Simulation summary

crystal & symmetry & system & functional & remark & result & experiment \\
\hline
β-tridymite SiO₂ & - & +2.4% [112̄0] uniaxial strain, lateral dimensions fixed & r²SCAN & - & electron effective mass 0.59 m_0 & SiO2 (amorphous): electron mass = 0.5 m_e (film, tunnelling effective mass, thermally grown thin oxide, Fowler-Nordheim tunnelling) \\
Ta₂NbMoC₃ & R3m, no. 160 & at 10 GPa & MACE-MPA-0 (machine-learned potential) & - & cell volume per atom 11.7 Å³ per atom & - \\
wurtzite InAs & - & +2.25% [11̄00]/[112̄0] shear strain & GGA-PBEsol & - & E_strained − E_unstrained 1.079 meV atom⁻¹; stress in shear 0.565 GPa & - \\
zinc-blende SiGe & F4̄3m, no. 216 & - & GGA-PBEsol & without LO-TO splitting & highest optical phonon frequency at Γ 406 1/cm & Si0.5Ge0.5 (diamond-type random alloy, Fd-3m): highest zone-centre phonon = 490 cm⁻¹ (film, 300 K, Raman scattering) \\
Hg₆Si₂O₇ & - & freestanding sheet, uniaxial strain of -1.2% parallel to the shortest primitive vector & GGA-PBE & - & in-plane transverse strain 0.404 % & - \\
PdPtSbAs & P3m1 & - & PET-OMAD-S (machine-learned potential) & - & formation enthalpy -0.33 eV atom⁻¹ & - \\
Pt₃Pd & Cmmm, no. 65 & +1% [100] uniaxial strain, lateral dimensions fixed & AM05 & - & density of states N(E) averaged over approximately EF ± 0.2 eV 1.839 states/eV per atom & - \\
Cr3TaNb2C6 & P-6 & - & PET-OMat-S (machine-learned potential) & without LO-TO splitting & highest optical phonon frequency at Γ 757 1/cm & - \\
Pb2TiSnO6 & P4mm & +1% biaxial strain in the (001) plane & MACE-MPA-0 (machine-learned potential) & - & E_strained − E_unstrained 1.234 meV atom⁻¹; average in-plane stress (tensile positive) 1.556 GPa & - \\
RuNi3Si4 & Pm & +1% biaxial strain in the (001) plane & GGA-PBE & - & lattice parameter along the a axis 5.502 Å; unit-cell edge length b 3.099 Å; length of lattice vector c 5.983 Å; density 6.339 g/cm^3; mean NN distance 2.330 Å; shortest center-to-vertex distance in the Si coordination polyhedron 2.308 Å & - \\
ZrTa₃Nb₄N₈ & P3m1, no. 156 & +0.75% isotropic strain within the (0001) plane & GGA-PBE & - & density of states N(E) averaged over approximately EF ± 0.4 eV 0.247 states/eV per atom; E_strained − E_unstrained 2.508 meV atom⁻¹; average in-plane stress (tensile positive) 5.121 GPa & - \\
CdHgZn3Te5 & Cm & Cm order with 33% unlike pairs & GGA-PBEsol & - & lattice parameter along the a axis 22.85 Å; unit-cell edge length b 4.393 Å; length of lattice vector c 6.248 Å; density 6.316 g/cm^3; mean NN distance 2.660 Å & - \\
YAu2Tl & Fm-3m & - & MACE-MPA-0 (machine-learned potential) & without LO-TO splitting & highest optical phonon frequency at Γ 110 1/cm & - \\
TaW₂MoS₈ & Pmm2, no. 25 & -2% axial strain in the [100] direction & DFT-LDA & - & calculated band gap 0.00 eV & - \\
In & Im3̄m, no. 229 & - & GGA-PBEsol & - & cell volume per atom 25.9 Å³ per atom & In (I4/mmm): volume = 26.14 Å³/atom (diffraction) \\
LiNbO₃ & P4mm, no. 99 & - & AM05 & - & cell volume per atom 12.6 Å³ per atom & LiNbO3 (R3c): volume = 10.62 Å³/atom (293 K, diffraction) \\
zinc-blende SiC & - & +2% isotropic strain within the (001) plane & GW (G0W0 from LDA) & - & calculated band gap 1.91 eV & unstrained SiC (β, sphalerite, F-43m): band gap = 2.3 eV (298 K) \\
MgLi₅P & P4/mmm, no. 123 & - & PET-OMat-S (machine-learned potential) & - & arithmetic mean of the Voigt and Reuss shear moduli 11.92 GPa; modulus of elasticity (Hill average) 30.46 GPa; c11 54.91 GPa; c12 12.88 GPa; c13 15.38 GPa; c33 23.80 GPa & - \\
RuNiSi₄ & R3̄m, no. 166 & - & r²SCAN & - & density of states N(E) averaged over approximately EF ± 0.2 eV 0.327 states/eV per atom & - \\
IrNi & P4/mmm, no. 123 & - & GGA-PBEsol & - & θD from elastic constants 422.0 K & - \\
MoHfC₂ & P3̄m1, no. 164 & - & GGA-PBE & - & density of states N(E) averaged over approximately EF ± 0.2 eV 0.393 states/eV per atom; mean Fermi velocity ⟨vF⟩ 3.326 10⁵ m/s & - \\
TiRhAl & P3m1 & - & MACE-MPA-0 (machine-learned potential) & - & formation enthalpy -0.49 eV atom⁻¹ & - \\
TiVGe₂ & Pmm2, no. 25 & - & GGA-PBE & - & cell volume per atom 15.4 Å³ per atom & - \\
SrPtSb & P6̄m2, no. 187 & - & GGA-PBEsol & - & density 8.577 g/cm^3; mean NN distance 2.877 Å; lattice parameter along the a axis 4.511 Å; length of lattice vector c 4.444 Å; average Sr-site bond length (12 nearest neighbors) 3.423 Å & a = 4.504, c = 4.507 Å (ordered AlB2 type) \\